Calculated properties

Task: estimate the MS1 result for the Pt_Sn defect in SnSb2Te4 [R-3m, No. 166] (1 in 4) (remark: doubtful: it includes the strain energy of another functional's geometry).
Answer: substitution energy E_sub 0.93 eV

Task: estimate the DFT-HSE06 result for the Al_Si defect in V3C2Si [P6_3/mmc, No. 194] (1 in 8).
Answer: mean density of states in a window of roughly ±0.4 eV centred on EF 0.465 states/eV per atom

Q: What does PET-OMat-S (machine-learned potential) give for the Ge_Al defect in B20 PtAl [P2_13, No. 198] (1 in 16)?
A: The substitution energy E_sub is 1.57 eV.

Q: What does MS-PBEl give for NiAs-type SnCu?
A: The mean density of states in a window of roughly ±0.4 eV centred on EF is 0.309 states/eV per atom.

Task: estimate the HSE12+SOC result for BeHg3S2Te2 [Cm, No. 8] (remark: doubtful: the k-mesh, or the interpolation on it, may be too coarse).
Answer: calculated band-gap energy 0.38 eV

When KFeCl4 (P21) is measured, the volume is 29.37 Å³/atom (293 K, diffraction).
Q: What does DFT-PBEsol give for KFeCl4 [P21/c]?
A: The volume per atom is 29.0 Å³/atom.

Task: estimate the DFT-HSE06 result for a neutral N vacancy (site 1 of 3) in Ti7CN6 [C2/m] (42-atom cell, from the pure elements) (remark: doubtful: it includes the strain energy of another functional's geometry).
Answer: E_form 2.66 eV

Task: estimate the DFT-r2SCAN result for a slab cut parallel to the (110) plane of TiFe2Rh (about 8 Å thick, with Os for the outermost Fe).
Answer: vacuum work function 4.49 eV

Q: What does DFT-r2SCAN give for a neutral Ru vacancy (next to 3 Al, 3 Ni, 3 Ru and 5 Ti) in Ti2Ru2NiAl [P3m1] (36-atom cell, from the pure elements)?
A: The E_form is 1.63 eV.

Task: estimate the DFT-HSE06 result for ordered La2S0.5Se2.5 [Immm, No. 71] (remark: doubtful: it includes the strain energy of another functional's geometry).
Answer: formation energy -2.24 eV per atom

Q: What does r2SCAN+rVV10 give for W2TlInO2Br8 [P-1, No. 2]?
A: The volume per atom is 25.7 Å³/atom.

Task: estimate the DFT-PBEsol result for the NdTeCl (001) surface [P4/nmm, No. 129] (8.0 Å film).
Answer: E_vac − E_VBM 5.64 eV